Computed values

Zr4C3N (R-3m)
functional: GGA-PBE
lattice parameter a: 3.316 Å
unit-cell parameter c: 32.42 Å
ρ_calc: 6.695 g/cm3
mean distance to the closest neighbouring atom: 2.319 Å
shortest interatomic distance: 2.295 Å

YAuCu₄ (F-43m)
functional: GGA-PBE
lattice parameter a: 7.147 Å

SnGe₄Se₂Te₃ (Cm)
functional: GGA-PBEsol
lattice parameter a: 7.306 Å
unit-cell parameter b: 4.121 Å
unit-cell parameter c: 16.96 Å

Ga₃AsSb₂ (P3m1), Ge_Sb defect (site 2 of 2), 25% Ge substitution
functional: GGA-PBE
lattice parameter a: 4.228 Å
unit-cell parameter c: 10.48 Å
average distance from the impurity site to the 4 nearest atoms: 2.537 Å
ΔV_atom/V_atom: -3.262 %

trigonal Te (P3₂21), I_Te defect, 1/27 substitution
functional: r²SCAN
lattice parameter a: 4.580 Å
unit-cell parameter c: 6.002 Å
average distance from the impurity site to the 2 nearest atoms: 3.316 Å
ΔV_atom/V_atom: 0.214 %

Sn₃SiO₈ (Cmmm), F_O defect (next to 1 Si and 2 Sn), 1/16 substitution
functional: GGA-PBEsol
lattice parameter a: 6.704 Å
unit-cell parameter b: 6.539 Å
unit-cell parameter c: 6.222 Å
average distance from the impurity site to the 3 nearest atoms: 2.163 Å
ΔV_atom/V_atom: 3.299 %

NbSiC2 (P3m1), N substituting for C (site 1 of 6), 5.56% N
functional: r²SCAN
lattice parameter a: 3.205 Å
unit-cell parameter c: 16.43 Å
average distance from the impurity site to the 4 nearest atoms: 2.020 Å
ΔV_atom/V_atom: -0.292 %

ScBiSb₂Te₆ (Pm)
functional: PBE+D3(BJ)
lattice parameter a: 7.409 Å
unit-cell parameter b: 4.236 Å
unit-cell parameter c: 10.33 Å
ρ_calc: 6.671 g/cm3
mean distance to the closest neighbouring atom: 2.957 Å
conventional unit cell angle β: 104.1 degrees

HfSnO₄ (I4₁md)
functional: r²SCAN
lattice parameter a: 6.779 Å
unit-cell parameter c: 6.429 Å
ρ_calc: 8.122 g/cm3
mean distance to the closest neighbouring atom: 2.066 Å
shortest interatomic distance: 2.065 Å

MgZnF4 (Cmmm), under -2% of biaxial strain in the (001) plane ({001} on the underlying tetragonal axes)
functional: GGA-PBE
lattice parameter a: 6.568 Å
unit-cell parameter b: 6.591 Å
unit-cell parameter c: 3.189 Å

LiAgTa₂O₆ (R3)
functional: GGA-PBE
lattice parameter a: 5.412 Å
unit-cell parameter c: 13.98 Å

Mg₂ZnO₃ (P3m1)
functional: r²SCAN
lattice parameter a: 3.268 Å
unit-cell parameter c: 15.31 Å

cerussite (PbCO3) (Pnma)
functional: GGA-PBE
lattice parameter a: 6.283 Å
unit-cell parameter b: 5.237 Å
unit-cell parameter c: 8.567 Å
ρ_calc: 6.296 g/cm3
mean distance to the closest neighbouring atom: 1.563 Å
shortest interatomic distance: 1.302 Å
observed: a = 5.182, b = 8.495, c = 6.144 Å (aragonite type, single crystal, 300 K, Pmcn setting, single-crystal XRD, on the paper's own axes), density = 6.55 g/cm³ (cerussite, aragonite type, specific gravity)

CuAlSe₂ (Amm2), In_Al defect, 1/9 substitution
functional: rev-vdW-DF2
lattice parameter a: 3.551 Å
unit-cell parameter b: 3.537 Å
unit-cell parameter c: 13.14 Å
average distance from the impurity site to the 5 nearest atoms: 2.792 Å
ΔV_atom/V_atom: 1.520 %

InBN₂ (P-4m2), Pb_In defect, 1/8 substitution
functional: GGA-PBE
lattice parameter a: 2.954 Å
unit-cell parameter c: 4.745 Å
average distance from the impurity site to the 4 nearest atoms: 2.259 Å
ΔV_atom/V_atom: 1.620 %

ScGaN₂ (R-3m), Y_Sc defect, 1/7 substitution
functional: GGA-PBEsol
lattice parameter a: 3.132 Å
unit-cell parameter c: 14.83 Å
average distance from the impurity site to the 6 nearest atoms: 2.290 Å
ΔV_atom/V_atom: 2.279 %

Al₃GaO₆ (Cm)
functional: r²SCAN
lattice parameter a: 11.95 Å
unit-cell parameter b: 2.948 Å
unit-cell parameter c: 5.662 Å

OsRu₃B₈ (Amm2), Mn_Ru defect (site 2 of 2), 1/9 substitution
functional: LDA
lattice parameter a: 4.585 Å
unit-cell parameter b: 5.657 Å
unit-cell parameter c: 7.982 Å
average distance from the impurity site to the 8 nearest atoms: 2.115 Å
ΔV_atom/V_atom: -1.177 %

PdGa₅ (I4/mcm), Ni_Pd defect, 1/4 substitution
functional: GGA-PBEsol
lattice parameter a: 6.362 Å
unit-cell parameter c: 9.878 Å
average distance from the impurity site to the 10 nearest atoms: 2.572 Å
ΔV_atom/V_atom: -1.804 %

Li₂ClBr (P4/mmm)
functional: GGA-PBE
lattice parameter a: 3.781 Å
unit-cell parameter c: 5.327 Å
ρ_calc: 2.818 g/cm3
mean distance to the closest neighbouring atom: 2.664 Å
shortest interatomic distance: 2.664 Å

TaVO₅ (P2₁/m)
functional: r²SCAN
lattice parameter a: 3.916 Å
unit-cell parameter b: 3.722 Å
unit-cell parameter c: 12.40 Å
conventional unit cell angle β: 90.09 degrees

ZrSe2 (P21/c), Ta substituting for Zr, 12.5% Ta
functional: r²SCAN
lattice parameter a: 6.432 Å
unit-cell parameter b: 6.684 Å
unit-cell parameter c: 6.674 Å
average distance from the impurity site to the 7 nearest atoms: 2.686 Å
ΔV_atom/V_atom: -0.952 %

HfZr₂CN₂ (P-3m1), S_C defect, 1/4 substitution
functional: GGA-PBEsol
lattice parameter a: 3.272 Å
unit-cell parameter c: 7.988 Å
average distance from the impurity site to the 6 nearest atoms: 2.453 Å
ΔV_atom/V_atom: 2.890 %

NiAs-type PtBi (P6₃/mmc)
functional: GGA-PBEsol
lattice parameter a: 4.365 Å
unit-cell parameter c: 5.482 Å
observed: a = 4.314, c = 5.493 Å (295 K, powder X-ray diffraction)

Ba₂SbVO₆ (P4/mmm)
functional: GGA-PBE
lattice parameter a: 4.082 Å
unit-cell parameter c: 8.286 Å

Ba₅Sn₃ (Fmmm), In_Sn defect (8-fold site), 1/12 substitution
functional: GGA-PBEsol
lattice parameter a: 12.52 Å
unit-cell parameter b: 12.54 Å
unit-cell parameter c: 17.05 Å
average distance from the impurity site to the 8 nearest atoms: 3.755 Å
ΔV_atom/V_atom: 0.592 %

beta-Sn₃N₄ (P6₃/m), Ge_N defect (site 2 of 2), 1/16 substitution
functional: GGA-PBE
lattice parameter a: 9.191 Å
unit-cell parameter c: 3.466 Å
average distance from the impurity site to the 3 nearest atoms: 2.417 Å
ΔV_atom/V_atom: 5.482 %

NiAl (R-3m)
functional: GGA-PBEsol
lattice parameter a: 2.700 Å
unit-cell parameter c: 11.59 Å
ρ_calc: 5.834 g/cm3
mean distance to the closest neighbouring atom: 2.482 Å
shortest interatomic distance: 2.482 Å
observed: NiAl (Pm-3m): density = 5.9 g/cm³ (298 K)

ZrTiSi₄ (Amm2)
functional: GGA-PBEsol
lattice parameter a: 3.607 Å
unit-cell parameter b: 3.593 Å
unit-cell parameter c: 14.00 Å
ρ_calc: 4.601 g/cm3
mean distance to the closest neighbouring atom: 2.527 Å
shortest interatomic distance: 2.401 Å

Ba₃HfZr₂O₉ (P4/mmm), Pb_Ba defect (site 1 of 2), 1/6 substitution
functional: GGA-PBE
lattice parameter a: 4.221 Å
unit-cell parameter c: 12.66 Å
average distance from the impurity site to the 12 nearest atoms: 3.021 Å
ΔV_atom/V_atom: -0.230 %

InAlP2 (P-4m2), Sn substituting for In, 25% Sn
functional: GGA-PBEsol
lattice parameter a: 3.999 Å
unit-cell parameter c: 5.728 Å
average distance from the impurity site to the 4 nearest atoms: 2.573 Å
ΔV_atom/V_atom: 0.729 %

AgAuO (Cmme)
functional: GGA-PBEsol
lattice parameter a: 6.356 Å
unit-cell parameter b: 7.607 Å
unit-cell parameter c: 4.245 Å